body-centered tetragonal In (under an applied pressure of 1 GPa) was studied in r2SCAN+rVV10, where its calculated Eg equals 0.0 eV. As measured, In (I4/mmm) at ambient pressure has a band gap of 0 eV (a metal, no gap).

NaTlO2 (space group No. 166) was studied in PET-OMAD-S (machine-learned potential) (remark: without LO-TO splitting), where its top zone-centre optical mode equals 417 cm^-1.